Simulation summary

| formula | symmetry | expt. | method | result |
|---|---|---|---|---|
| FePd14Au | Amm2, #38 | - | r2SCAN | Fe spin moment magnitude (with SOC) 3.60 μ_B; net spin moment μS from a spin-orbit calculation 7.89 μB per formula unit |
| TaSbO4 | Pna21, #33 | - | r2SCAN | heat of formation -2.4 eV per atom |
| vanadium(IV) chloride (VCl4) | P-1, #2 | - | r2SCAN+U+rVV10 | 300 K effective density of valence-band states NV 2.2e+20 cm^-3; ΔE to next VB (same spin) 0.00 eV; magnitude of the VBM offset between spin channels 1.69 eV |
| Ca(O2)Br | C2/m, #12 | - | HSE06 | calculated energy gap 1.9 eV |
| Hg2TeS | P-4m2, #115 | - | r2SCAN+rVV10 | real relative permittivity (n² − k²) at 633 nm 9.6; imaginary part of the dielectric constant at a wavelength of 633 nm 6.7 |
| CoCmO3 | R-3c, #167 | - | r2SCAN+U | size of the spin moment μS per curium atom with spin-orbit interaction included 6.20 μ_B |
| Mg6In2N | Fm-3m | - | r2SCAN | occupation n_5s per In atom 1.7; band center ε_5s − EF of occupied In states -5.77 eV; occupation n_5p per In atom 3.5; band center ε_5p − EF of occupied In states -2.42 eV; occupation n_2p per N atom 5.0; band center ε_2p − EF of occupied N states -3.97 eV |
| BaAgIn4 | Cmcm, #63 | - | r2SCAN | plasma frequency ωp 4.20 eV; rms Fermi velocity ⟨v_F²⟩^(1/2) 7.49 ×10⁵ m/s; λ × ρ0 22.8 ×10⁻¹⁶ Ω m²; lowest plasma frequency ωp 3.82 eV; largest intraband plasma frequency 4.78 eV; product of bulk resistivity and mean free path (ρ0λ) along the optimal axis 18.4 ×10⁻¹⁶ Ω m² |
| ZrAgInSn | Pmmm | - | r2SCAN | calculated energy gap 0.0 eV |
| Zr4AuGeC2 | P-6m2, #187 | - | r2SCAN | heat of formation -0.8 eV per atom |
| BaZnFeF7 | P21/c, #14 | volume 13.37 Å³/atom (293 K, diffraction) | r2SCAN+U | V/N 13 Å³/atom |
| LiInSnCl4 | P21/m, #11 | - | r2SCAN+rVV10 | heat of formation -1.4 eV per atom |